[optB86b-vdW] cubic UO (uranium monoxide) [Fm-3m]: calculated band gap = 0.00 eV
[SCAN] tetragonal Tl2CdSnSe4 [I-42m]: volume = 28.5 Å³ per atom
[HSEsol] monoclinic Ag2In2GeSe6 [Cc]: volume = 25.9 Å³ per atom [experimental value: volume 25.76 Å³/atom (diffraction)]
[PBE] sulvanite (Cu3VS4) (remark: the highest polar mode's): TO phonon at Γ = 436 cm⁻¹
[PBE+D3] LiZnPO4 [Cc]: volume = 12.0 Å³ per atom [experimental value: volume 12.02 Å³/atom (diffraction)]
[r2SCAN with spin-orbit coupling, by independent particles and with the shift to HSE06's gap, at long wavelengths] B2 cesium iodide, r2SCAN+rVV10 optimized structure: refractive index = 1.84, birefringence = 0.000 [experimental value: refractive index 1.74]
[B3LYP] rock-salt potassium bromide [Fm-3m]: calculated least direct gap = 5.72 eV [experimental value: band gap 7.4 eV]
[vdW-DF2] monoclinic Li2In2GeS6 [Cc]: energy of formation = -0.85 eV per atom
[HSEsol] rhombohedral Bi2MnTe4 (manganese bismuth telluride) [R-3m] (remark: in its own antiferromagnetic order): net moment = 0.00 μB per atom
[PBE0] orthorhombic Ba2TiGe2O8 (barium titanium germanate) [Cmm2]: calculated least direct gap = 6.43 eV
[r²SCAN] perovskite gadolinium manganite: cohesive energy = 6.13 eV per atom
[r²SCAN] Heusler Cu2MnIn: lattice constant a = 6.177 Å [experimental value: a = 6.206 Å (L21, 298 K)]